Within PET-OMat-S+D3(BJ) (machine-learned potential), Sr2H4SeS3 (space group #8) (-2% uniaxial strain along [001]) is found to have an energy relative to the unstrained cell of 0.444 meV/atom and a uniaxial stress, positive in tension of -0.316 GPa.
ordered In0.75Al0.25Sb (space group #115) was studied in PET-OMat-S (machine-learned potential), where its energy of formation equals -0.1 eV/atom.
Within DFT-HSE06, CoMn2Ge (space group #216) (remark: doubtful: the run may have ended in a false, metastable or unconverged electronic or spin state) is found to have a density of states within about 0.2 eV of the Fermi level of 0.164 states/eV per atom, a spin polarisation near the Fermi level of 65.78 % and a largest spin moment on one atom of 3.984 μB.
ordered K1.5Na0.5ZnSe2 (space group #8) was studied in r2SCAN+rVV10+SOC, where its computed band gap equals 2.5 eV.
Within SevenNet-0 (machine-learned potential), GaCuNb4C2 (space group #187) (remark: without LO-TO splitting) is found to have a top optical phonon of 595 cm-1.
Within DFT-r2SCAN, BiNaK2 (space group #194) (-2% biaxial strain in the (0001) plane) (remark: without LO-TO splitting) is found to have a top optical phonon of 160 cm-1.
Within mTASK, CdPbCaO2Br2 (space group #8) (remark: doubtful) is found to have a hole mass (harmonic mean over directions) of 1.100 m_e.
Within SevenNet-l3i5 (machine-learned potential), AgZnAsS4 (space group I-4) is found to have a lowest optical phonon at the zone centre (negative if imaginary) of 51.04 cm⁻¹.
Within DFT-PBEsol, ZnTiZr (space group #107) is found to have a density of states within about 0.2 eV of the Fermi level of 1.122 states/eV per atom, a mean Fermi velocity of 2.754 10⁵ m/s, a shear modulus (Hill average) of 41.20 GPa, a Young's modulus (Hill average) of 110.1 GPa, an elastic constant C11 of 149.7 GPa and an elastic constant C12 of 87.07 GPa.
ReTaS2Se2 (space group #156) was studied in optB88-vdW, where its lowest optical phonon at the zone centre (negative if imaginary) equals 22.94 cm⁻¹.
Within r2SCAN+SOC, CoNiS2 (space group #115) is found to have a net moment of 0.0 μB/atom.
BaMg3 (space group P63/mmc) was studied in DFT-r2SCAN, where its density equals 2.552 g/cm³, its mean distance to the nearest neighbour equals 3.304 Å, its lattice constant a equals 7.722 Å, its lattice constant c equals 5.298 Å and its mean distance from the Ba site to its 12 nearest neighbours equals 3.809 Å.
Experimentally, AlCuCl4 (Pna21) has a volume of 25.06 Å³/atom (293 K, diffraction). AlCuCl4 (space group #82) was studied in DFT-PBEsol, where its volume equals 24 Å³/atom.
When SnPbO3 (Fd-3m) is measured, the volume is 15.39 Å³/atom (diffraction). Within r2SCAN+rVV10, SnPbO3 (space group #63) is found to have a volume of 14 Å³/atom.
Within PET-MAD-S 1.6 (machine-learned potential), Ag2RbFrTe2 (space group #164) (+3.38% shear strain between [11-20] and [1-100]) (remark: without LO-TO splitting) is found to have a top optical phonon of 127 cm-1.
InScAl3Sb5 (space group Imm2) was studied in DFT-r2SCAN, where its computed smallest direct gap equals 1.080 eV.
L21 AlCu2Ti (-1.6% biaxial strain in the (001) plane) was studied in HISS, where its computed band gap equals 0.0 eV.
Ga2B2AsBi3 (space group C2) was studied in r2SCAN+SOC, where its volume equals 24 Å³/atom.
Ti2VZn (space group P4/mmm) was studied in DFT-HSE06, where its density of states within about 0.2 eV of the Fermi level equals 0.911 states/eV per atom and its mean Fermi velocity equals 3.187 10⁵ m/s.
ordered AlP0.25As0.75 (space group #160) was studied in DFT-HSE06, where its computed band gap equals 2.1 eV.
NbRu2RhAl2 (space group P4mm) was studied in DFT-r2SCAN, where its density of states within about 0.2 eV of the Fermi level equals 0.451 states/eV per atom, its Drude plasma energy (mean over directions) equals 4.131 eV, its Drude plasma energy (in the basal plane) equals 4.689 eV, its Drude plasma energy (along c) equals 2.686 eV, its resistivity times mean free path, ρλ (mean over directions) equals 15.30 10⁻¹⁶ Ω m² and its resistivity times mean free path, ρλ (in the basal plane) equals 11.45 10⁻¹⁶ Ω m².
Within r2SCAN+rVV10, GaMn2W (space group #225) is found to have a net moment of 1.3 μB/atom.
Within DFT-r2SCAN, ZnCu2SiS4 (space group #31) is found to have a lowest optical phonon at the zone centre (negative if imaginary) of 65.73 cm⁻¹, a mean electronic relative permittivity of 6.696 and a long-wavelength refractive index (mean over directions) of 2.588.
ZnPtHfMg (space group #216) was studied in optB86b-vdW, where its lowest optical phonon at the zone centre (negative if imaginary) equals 97.91 cm⁻¹.
MgCaBa (space group #129) was studied in DFT-PBEsol, where its resistivity times mean free path, ρλ (in the basal plane) equals 17.99 10⁻¹⁶ Ω m², its resistivity times mean free path, ρλ (along c) equals 33.76 10⁻¹⁶ Ω m², its Poisson's ratio (Hill average) equals 0.243, its longitudinal speed of sound in a polycrystal equals 3.234 km/s, its transverse speed of sound in a polycrystal equals 1.884 km/s and its elastic Debye temperature equals 182.6 K.
HfTi3N2 (space group Amm2) was studied in PBEsol+DMFT, where its largest lasting moment of a d shell in the paramagnet equals 0.082 μB, its largest instantaneous moment of a d shell equals 1.551 μB and its mass enhancement of the quasiparticles equals 1.154.
When unstrained FeNaCs2Cl6 (Fm-3m) is measured, the ordered moment is 3.4 μB (for Fe, 1.5 K, neutron powder diffraction). Within DFT-r2SCAN, elpasolite FeNaCs2Cl6 (+1.5% shear strain between [001] and [110]) is found to have a largest spin moment on one atom of 4.072 μB, an energy relative to the unstrained cell of 0.264 meV/atom and a shear stress of 0.203 GPa.
Within DFT-PBEsol, ordered Mg0.4Zn0.2Cd0.4S (space group #44) is found to have a mean electron mass of 0.19 m_e.
Within DFT-HSE06, Al4Ga2Sr (space group #65) is found to have a computed band gap of 0.0 eV.
Within DFT (LDA), CdCu2GeSTe3 (space group #8) is found to have a volume of 25 Å³/atom.
SnZnAuTi (space group #47) was studied in vdW-DF, where its energy of formation equals -0.2 eV/atom.
TaLiTe2 (space group #194) was studied in MS-B86bl, where its volume equals 23 Å³/atom.